* Ta6MoW4Co [Imm2, no. 44]: PBEsol volume 16.1 Å³ per atom
* Hf3ZrSi2Te2 [P3m1, no. 156]: MACE-MPA-0 (machine-learned potential) (remark: without LO-TO splitting) highest zone-center phonon 355 cm⁻¹
* Co2Cu5Al [R-3m, no. 166], -1.5% uniaxial strain parallel to [0001]: r2SCAN magnetic moment 0.45 μB per atom
* In3Al2BP6 [P3m1, no. 156], external pressure of 4.5 GPa: r2SCAN volume 20.5 Å³ per atom
* Zr5Zn [P4/mmm, no. 123]: PBEsol (remark: without LO-TO splitting) highest zone-center phonon 193 cm⁻¹
* Ge2MnTe4 [R-3m, no. 166]: rev-vdW-DF2 magnetic moment 0.43 μB per atom
* Ta2W2Ir [I4/mmm, no. 139]: LDA formation energy -0.20 eV per atom
* SiC [P3m1], +2% uniaxial strain along [1-100]: mBJ onset of strong absorption (10 per μm) 5.556 eV, reflectance at 589 nm 18.75 %, refractive index at 589 nm 2.528, extinction coefficient at 589 nm 0.000, refractive index at 193 nm 3.894, extinction coefficient at 193 nm 0.755; vs observed: unstrained SiC (α, wurtzite, P63mc): refractive index = 2.65 (300 K)
* zinc(II) chloride, two-dimensional (2D) nanosheet, under an in-plane biaxial strain of -0.75%: LDA lowest optical phonon at the zone centre (negative if imaginary) 133.1 cm⁻¹
* MnFe3Te4 [P-42m]: PBEsol (remark: doubtful) magnetocrystalline anisotropy (positive for an easy axis) -0.119 meV/atom
* Au5Sn [R32, no. 155], (0001) plane strained biaxially by -3%: optB88-vdW (remark: doubtful: the k-mesh, or the interpolation on it, may be too coarse) density of states within about 0.2 eV of the Fermi level 0.291 states/eV per atom
* V2NiAl2B2 [Cmmm, no. 65]: SevenNet-l3i5 (machine-learned potential) lowest optical phonon at the zone centre (negative if imaginary) 133.4 cm⁻¹
* ZrPt6Ag [P4/mmm, no. 123], (001) plane strained biaxially by -1.2%: WC density of states within about 0.2 eV of the Fermi level 0.835 states/eV per atom
* Mn2CoGe [P4/mmm], -3% biaxial strain in the (001) plane: HSE06 (remark: doubtful: it relaxed to a cell whose proportions differ from the given one's by over 8%) magnetic moment 2.53 μB per atom; vs observed: unstrained Mn2CoGe (F-43m): saturation moment per atom = 0.7475 μB (polycrystal, 5 K, SQUID)
* WSSe [Pm], +2.25% uniaxial strain along [001], other dimensions held: HSE06@PBE theoretical band gap 1.51 eV; vs observed: WSSe (P3m1): optical gap = 1.9 eV (film, 1 layer, 0 K, photoluminescence)
* UNi2Si2 [P4/nmm, no. 129]: PET-OMat-S (machine-learned potential) bulk modulus 147 GPa